Within r²SCAN+U, CeMoO4 [C2/c] is found to have a bulk modulus of 164 GPa.
Within r²SCAN+rVV10, a (012) slab of La3Zn11 intermetallic [#71] is found to have a work function of 3.6 eV.
Ca2Au2Bi intermetallic [#127] was studied in r²SCAN+rVV10, where its mean energy of a set of vacancies equals 1.02 eV.
BaPtSi3 (barium platinum silicide) [#107] was studied in DFT (r2SCAN), where its volume equals 20 Å³/atom.
A (110) slab of Ti2Ga3 intermetallic [#83] was studied in DFT (r2SCAN), where its surface energy equals 1.7 J/m2.
Within band alignment in G0W0 (on r²SCAN's bands), LiBeBO3(001) surface [#2] is found to have an ionisation energy by G0W0 of 8.97 eV and an electron affinity by G0W0 of -0.93 eV.
Within DFT (r2SCAN), the H interstitial (H_i) in antifluorite Mg2Ge [#225] (remark: may include the filling of a band) is found to have a binding energy of one added H atom of -1.38 eV.
Within r²SCAN+rVV10, SrCaTbBiO6 [#2] is found to have a formation energy of -2.7 eV/atom.
L-Mg2NF was studied in the study of doping limits (r²SCAN+rVV10, against HSE06's band edges), where its n-type doping limit below the conduction-band bottom equals 0.18 eV, its p-type doping limit above the valence-band top equals 1.31 eV and its higher doping limit equals 1.31 eV.
Within DFT (r2SCAN), Ba3PbN [P63/mmc] is found to have a largest atomic moment of 0.42 μB, a magnetisation of 0.06 T, a size of the spin polarisation at Fermi level of 60 % and a lead of parallel spins over the best other order of 9 meV per magnetic atom.
Lu7Bi8ZrO32 (lutetium bismuth zirconium oxide) [#23] was studied in B3LYP, where its volume equals 13 Å³/atom.
Within r²SCAN+rVV10, the C interstitial (C_i) in Cd4SeS3 [#31] is found to have a binding energy of one added C atom of -4.87 eV, a volume that one added C atom takes up of 15.7 Å³ and a change of the cell's net moment with one C atom added of 2 μB.
Within the study of a defect (r²SCAN+rVV10, against HSE06's band edges, with one trapped carrier's self-interaction removed), S on Cl's site in Mg2NCl [R-3m] is found to have a defect's formation energy in mid-gap, under the growth that favours it of 0.32 eV.
Within DFT (r2SCAN), Ba3V2O8 (barium vanadium oxide) [#166] is found to have an electronic permittivity by r2SCAN of 3.72.
CaGa2O4 [Pna21] was studied in hybrid DFT (HSE06), where its calculated band gap equals 4.9 eV.
SrAcZn2 [Fm-3m] was studied in DFT (r2SCAN), where its magnetic moment equals 0.0 μB/atom.
CaB2C6(001) surface [#63] was studied in DFT (r2SCAN), where its work function equals 2.4 eV.
La2MgTe4 (lanthanum magnesium telluride) [#122] was studied in r²SCAN+rVV10, where its formation energy equals -1.6 eV/atom.
Within DFT (r2SCAN), a (10-11) slab of GdSi2 (gadolinium silicide) [#191] is found to have an adsorption energy of whole H2 in r2SCAN of -0.15 eV.
G-phase Hf6Co7Al16(111) surface was studied in r²SCAN+rVV10, where its surface energy equals 2.3 J/m2.
Within DFT (r2SCAN), Ag3VO4 (silver vanadium oxide) [#15] is found to have a shear modulus of 13 GPa and a Young's modulus of 37 GPa.
As measured, BaCeO3 (Pnma) has a volume of 17.02 Å³/atom (298 K, diffraction). Within DFT (r2SCAN), orthorhombic BaCeO3 [#62] is found to have a volume of 17 Å³/atom.
Te on I's site in Cs3Bi2I6Br3 [P-3m1] was studied in r²SCAN+rVV10, against HSE06's band edges, where its defect's deepest level, from the nearer band edge equals 1.24 eV, its defect's donor level, below the conduction-band bottom equals 1.46 eV and its dopant acceptor level above the valence-band top equals 1.24 eV.
Within HSE06 with spin-orbit coupling where it matters, at 300 K, Sn3GeO8 [#71] is found to have a density-of-states mass of the electrons in HSE06 of 0.24 mₑ.
Within r²SCAN+rVV10, CdIBr(01-15) surface [#160] is found to have a surface energy of 0.2 J/m2.
AcNbO4 [I41/a] was studied in hybrid DFT (HSE06), where its calculated band gap equals 6.0 eV.
Within DFT (r2SCAN), a (0001) slab of Hf3Ti7Ga3Sb3 (hafnium titanium gallium antimonide) [#189] (remark: on the Ti side of (0001), next to Ti) is found to have a barrier to splitting adsorbed H2O in r2SCAN of 0.21 eV, an energy of H2O's fragments side by side in r2SCAN of -2.75 eV and a transition-state energy for splitting H2O in r2SCAN of -0.774 eV.
Within r²SCAN+rVV10, NbSe3 (niobium selenide) [#11] is found to have an exfoliation energy of 24.12 meV/Å².
Within DFT (r2SCAN), a (100) slab of Hf4NiGe4 (hafnium nickel germanide) [#12] (non-spin-polarized) is found to have a surface energy of 1.7 J/m2.
The (31-1) surface of Ni5Pt2 [C2/m] was studied in DFT (r2SCAN) (remark: on (31−1), next to Ni and Pt), where its barrier to splitting adsorbed H2 in r2SCAN equals 0.08 eV, its energy of H2's fragments side by side in r2SCAN equals -0.86 eV and its transition-state energy for splitting H2 in r2SCAN equals -0.20 eV.
Measurements on MnMoO4 (C2/m) find a formation enthalpy of -1192 kJ/mol (298 K). α-MnMoO4 was studied in r²SCAN+U+rVV10, where its formation energy equals -2.0 eV/atom.
TaZn3 [Pm-3m] was studied in DFT (r2SCAN), where its shear modulus equals 83 GPa and its Young's modulus equals 210 GPa.